Formula & Space group & System & observed & Theory & Remark & Result \\
\hline
Cd₂ZnSeTe₂ & Imm2 & (010) face, 8.7 Å thick & - & DFT (PBE) & - & electron affinity χ 3.81 eV \\
TiPBr & Pmmn & - & - & PBE+D3(BJ) & - & average volume per atom 21.4 A^3/atom \\
V₃B₂ & P4/mbm & (100) face, 11.5 Å thick & bulk V3B2 (P4/mbm): band gap 0 eV (metallic, no gap) & DFT (PBE) & - & calculated band gap 0.00 eV \\
InGa₂PAs₂ & Imm2 & (100) face, 6.1 Å thick & - & HSE06@PBE & - & electron affinity χ 4.47 eV \\
NbRu₂Al & Fm3̄m & neutral Ru vacancy, calculated in a cell of 32 atoms & - & DFT (r2SCAN) & - & average displacement of first-nearest-neighbor atoms away from the defect site -0.059 Å; maximum atomic displacement in the host lattice 0.087 Å \\
6H-ZnS & P6₃mc & (101̄0) face, 4.4 Å thick & ZnS (zincblende, F-43m): electron affinity 3.9 eV & DFT (PBEsol) & - & electron affinity χ 4.18 eV \\
InGa2Al2As5 & Cm & Si substituting for Ga (site 1 of 2), 1 in 6 & - & DFT (PBEsol) & doubtful & substitution energy 1.21 eV \\
Al2SeS & P-3m1 & sheet, 2 layers & - & PBE+D3(BJ) & - & energy of cleavage 0.27 J/m2 \\
LiInTe₂ & P3m1 & - & - & DFT (r2SCAN) & doubtful: it includes the strain energy of another functional's geometry & formation energy from the elements -0.71 eV/atom \\
cubic Laves phase NaAu₂ & - & Cd substituting for Na, 1 of 8 replaced & - & PET-OMAD-S (machine-learned potential) & - & substitution energy 0.67 eV \\
LiMgPtSn & F-43m & (110) surface, 9.1 Å film & - & DFT (PBEsol) & - & density of electronic states g(E) within roughly 0.2 eV on either side of the Fermi level 0.329 states/eV per atom \\
KIn2Ga2 & I4/mmm & (100) surface, 4.6 Å film & - & DFT (PBEsol) & - & average nearest-neighbor distance ⟨dNN⟩ 2.813 Å; slab thickness between the outermost nuclei 3.017 Å; smallest interatomic separation 2.492 Å \\
TiTa & Cmmm & (100) face, 4.9 Å thick & - & DFT (PBE) & - & density of electronic states g(E) within roughly 0.2 eV on either side of the Fermi level 1.364 states/eV per atom \\
ordered Sn₀.₂₅Si₀.₇₅ & P4̄m2 & Ga substituting for Sn, 1 of 8 replaced & - & DFT (r2SCAN) & - & substitution energy -0.10 eV \\
ordered Bi₃SbSe₀.₅S₅.₅ & - & 2D sheet & - & DFT (r2SCAN) & doubtful: the k-points may have missed a band edge, or a crossing of bands & valence band maximum below the vacuum level 6.33 eV \\
NbSe₂ & P6₃/mmc & 2D sheet, 3 monolayers & - & PBE+D3(BJ) & - & density of electronic states g(E) within roughly 0.2 eV on either side of the Fermi level 0.894 states/eV per atom \\
Sn₃CGe₂ & P3m1 & (112̄0) face, 4.1 Å thick & - & DFT (r2SCAN) & - & valence band maximum below the vacuum level 4.70 eV \\
AgLiTcCl₆ & R3 & Zn substituting for Li, 1 of 4 replaced & - & DFT (r2SCAN) & doubtful: it includes the strain energy of another functional's geometry & substitution energy 1.14 eV \\
CuAu-ordered GaAs₀.₅P₀.₅ & - & - & - & PET-OMAD-S (machine-learned potential) & - & energy relative to the composition-weighted average of GaP and GaAs in their F4̄3m forms 6.064 meV per atom \\
Cs₂PtBr₆ & - & (110)-oriented film, thickness ≈ 8 Å, H substituted for the outermost Br & - & DFT (PBEsol) & - & electron affinity χ 2.97 eV \\
PdPtTe₄O₁₀ & P1̄ & - & - & rVV10 & - & length of lattice vector a 5.573 Å; b-axis length 6.822 Å; lattice parameter c 7.492 Å; theoretical density 6.613 g/cc; average nearest-neighbor distance ⟨dNN⟩ 1.958 Å; average interlayer distance d 5.041 Å \\
NbSbF & R3m & - & - & DFT (PBE) & - & average volume per atom 21.0 A^3/atom \\
fcc Cu & - & (001) face, 14.3 Å thick & Cu (Fm-3m): mean surface energy 1.65 J/m² (solid-vapour) & EAM (force field) & - & surface energy σ 1.29 J/m2 \\
rhombohedral Bi & R3̄m & - & volume 35.39 Å³/atom (diffraction) & PET-OMat-S (machine-learned potential) & - & average volume per atom 36.7 A^3/atom \\
Al₄PN₃ & P4̄3m & - & - & DFT (PBE) & doubtful: it includes the strain energy of another functional's geometry & formation energy from the elements -0.93 eV/atom \\
ordered Sc₀.₂₅Ga₀.₂₅Al₀.₅N & Pm & Zn substituting for Ga, 1 of 4 replaced & - & DFT (r2SCAN) & - & net spin magnetic moment per cell 1 μ_B; largest local spin magnetic moment μ_spin 0.180 μ_B \\
MnCo & Pm3̄m & - & - & DFT (PBEsol) & - & density of electronic states g(E) within roughly 0.2 eV on either side of the Fermi level 0.980 states/eV per atom; average vF 2.746 10⁵ m/s; spin polarization near the Fermi level 82.24 %; largest local spin magnetic moment μ_spin 2.630 μ_B \\
face-centered cubic Ti & - & - & - & PW91 & - & density of electronic states g(E) within roughly 0.4 eV on either side of the Fermi level 1.630 states/eV per atom \\
Sr₆GaN₅ & P6₃/mcm & - & - & DFT (r2SCAN) & - & formation energy from the elements -0.77 eV/atom \\
ordered Ga₀.₅Al₁.₅O₃ & R3 & neutral Ga vacancy, calculated in a cell of 40 atoms & Ga0.5Al1.5O3 (alloy, R-3c): band gap 7.88 eV (film, XPS energy-loss onset) & DFT (LDA) & - & calculated largest energy gap near the Fermi level 4.593 eV; calculated E_LUMO − E_HOMO 0.000 eV \\
Ta₂O₅ & Pmmn & (010) face, 13.0 Å thick & Ta2O5 (phase not stated): electron affinity 3.3 eV & DFT (PBEsol) & - & electron affinity χ 4.73 eV \\
ordered Ta₀.₅Nb₀.₅C & P6̄m2 & - & - & PET-OMAD-S (machine-learned potential) & - & C44 80.27 GPa; Poisson's ratio (Hill) 0.304; longitudinal acoustic velocity (polycrystalline average) 6.235 km s⁻¹; speed of sound (shear waves, polycrystal) 3.311 km s⁻¹; Debye temperature derived from elastic moduli 490.5 K \\